Computed values

| crystal | symmetry | system | functional | calculated smallest valence-to-conduction band gap at the same k-point [eV] | observed |
|---|---|---|---|---|---|
| rhombohedral In$_2$GaAlO$_6$ | R-3 | - | HSE06@PBE | 3.598 | - |
| SnGeSSe | #26 | freestanding sheet, 4 layers thick | DFT (LDA) | 0.706 | - |
| GeSiO$_4$ (010) | #65 | 9.3-Å-thick slab | HSEsol | 3.486 | - |
| HfO$_2$ (hafnium oxide) | - | (001) slab, about 8 Å thick, with zirconium in place of the outermost hafnium | RPBE | 3.036 | - |
| Ga$_2$PAs (100) | #115 | 9.8-Å-thick slab | HSE06@PBE | 2.086 | GaP0.5As0.5 (alloy, F-43m): smallest direct gap = 2.04 eV (polycrystal, 1e+17 carriers per cm³, 300 K, electroreflectance) |
| GaLuO$_3$ (001) | #12 | 6.0-Å-thick slab | PBE+D3(BJ) | 2.023 | - |
| TiO2 | P3121 | (10-11) surface, 3.9 Å film | LDA+U | 3.032 | bulk TiO2 (anatase, I41/amd): smallest direct gap = 3.98 eV (experiment quoted from earlier work) |
| hawleyite (cadmium sulfide) | - | (110) surface, 12.4-Å-thick slab | DFT (r2SCAN) | 1.971 | bulk CdS (cubic, F-43m): band gap = 2.5 eV (direct) |